First-principles data

* RbZnP in P4/nmm, on the lattice of KZnP: r2SCAN0 calculated direct gap Eg,dir 1.792 eV
* Na6OTe2 in P-3m1: PBEsol+D4 calculated direct gap Eg,dir 1.466 eV
* Cd3Hg3S2Se4 in P3m1: DFT-HSE06 calculated direct gap Eg,dir 0.615 eV, hole eff. mass (directional harmonic avg.) 0.188 m₀
* LiC2S2 in C2/m: MS0 calculated direct gap Eg,dir 1.655 eV
* AuCuHgSnS4 in I-4: DFT-HSE06 calculated direct gap Eg,dir 0.422 eV, hole eff. mass (directional harmonic avg.) 0.197 m₀
* SrTiNb2O8 in C2/m: HSE12s calculated direct gap Eg,dir 4.949 eV, shear modulus (VRH average) 32.66 GPa, aggregate Young's modulus Y (VRH) 82.53 GPa, Poisson's ratio (Hill) 0.263, vL (polycrystal) 5.064 km/s, shear sound speed (polycrystalline) 2.870 km/s
* Cd6SSe5 in P3m1: HISS calculated direct gap Eg,dir 1.967 eV
* α-NaFeO2-type SrHfN2, -2% biaxial strain in the (0001) plane: DFT-r2SCAN calculated direct gap Eg,dir 1.181 eV
* TlBiCl6 in P312: MN12-SX calculated direct gap Eg,dir 3.435 eV
* FrLi3S2 in P-3m1: SCAN+rVV10 calculated direct gap Eg,dir 3.116 eV
* Zn2GeSiN4 in Pm, on the lattice of Zn2SnSiN4: HSE12 calculated direct gap Eg,dir 2.043 eV
* ordered Hf0.5Zr0.5O2 in P2/c: DFT-HSE06 calculated direct gap Eg,dir 5.857 eV
* delafossite cuprous aluminate in R-3m, +0.5% biaxial strain in the (10-10) plane: mBJ calculated direct gap Eg,dir 3.247 eV
* Ca2SiSe5 in Cm: DFT-HSE06 calculated direct gap Eg,dir 1.546 eV
* CsHI2 in I4/mcm: DFT-HSE06 calculated direct gap Eg,dir 4.847 eV, hole eff. mass (directional harmonic avg.) 0.996 m₀, shear modulus (VRH average) 3.75 GPa, aggregate Young's modulus Y (VRH) 9.63 GPa, elastic stiffness c11 12.91 GPa, elastic stiffness c12 6.93 GPa
* GaAlPSb in P-4m2, at 1.5 GPa: DFT-HSE06 calculated direct gap Eg,dir 1.057 eV
* SbN2F5 in Immm: PBEsol+D3 (remark: doubtful: it relaxed to a cell whose proportions differ from the given one's by over 8%) calculated direct gap Eg,dir 3.446 eV
* zincblende boron phosphide in F-43m, +3% shear strain between [001] and [110]: DFT-PBEsol calculated direct gap Eg,dir 2.972 eV [lab value: BP (F-43m): smallest direct gap = 4.25 eV (film, photo- and electroreflectance)]
* WAlO4 in C2/m, +1.5% shear strain between [100] and [010]: DFT-HSE06 calculated direct gap Eg,dir 2.393 eV, strain energy 1.080 meV/atom, shear stress τ 2.334 GPa
* ordered Sc0.5Ga0.125Al0.375N in R3m: DD-r2SCANH calculated direct gap Eg,dir 2.287 eV
* ordered Mg0.25Zn0.75Se0.5Te0.5 in P3m1, on the lattice of CdZn3Se2Te2: M06-SX calculated direct gap Eg,dir 1.486 eV
* InSbS3 in Cmc21, +2.4% uniaxial strain along [010]: HSE06+D3(BJ) calculated direct gap Eg,dir 1.779 eV, strain energy 1.801 meV/atom, uniaxial normal stress (compression negative) 0.999 GPa
* Al4PAs3 in Pmm2, on the lattice of Ga4PAs3: r2SCAN0 calculated direct gap Eg,dir 2.991 eV
* cotunnite-type calcium fluoride: DFT-HSE06 calculated direct gap Eg,dir 9.859 eV [lab value: CaF2 (fluorite, Fm-3m): smallest direct gap = 11.7 eV (single crystal, Γ15-Γ1 interband transition, above exciton peak, reflection spectra)]
* ordered TlGaS1.5Se0.5 in Cm: DFT-HSE06 calculated direct gap Eg,dir 2.437 eV
* K2NiF4-type Ba2ZrO4, -4.5% biaxial strain in the (001) plane, other dimensions held: GW (G0W0@r2SCAN) calculated direct gap Eg,dir 4.843 eV
* half-Heusler ScAuSn in F-43m, at 2 GPa: MGGAC (remark: doubtful: the gap is so narrow that the bands may be crossed or inverted) calculated direct gap Eg,dir 1.449 eV
* WZ indium phosphide, +1.5% uniaxial strain along [1-100]: B3PW91 calculated direct gap Eg,dir 1.557 eV [lab value: InP (P63mc): band gap = 1.42 eV (nanostructure, 300 K, photoluminescence)]
* ordered Mg0.2Cd0.4Hg0.4Se in I-4m2: r2SCAN+SOC calculated direct gap Eg,dir 0.433 eV
* Li2NaTaS4 in P-42m, +3% biaxial strain in the (001) plane: GW (G0W0@HSE06) calculated direct gap Eg,dir 6.135 eV
* zinc-blende CdSe in F-43m, -1.6% uniaxial strain along [111]: TASK calculated direct gap Eg,dir 1.883 eV [lab value: unstrained CdSe (zincblende, F-43m): band gap = 1.67 eV]
* ordered Sn0.5Ge0.5O2 in P-421m: DFT-PBEsol calculated direct gap Eg,dir 0.980 eV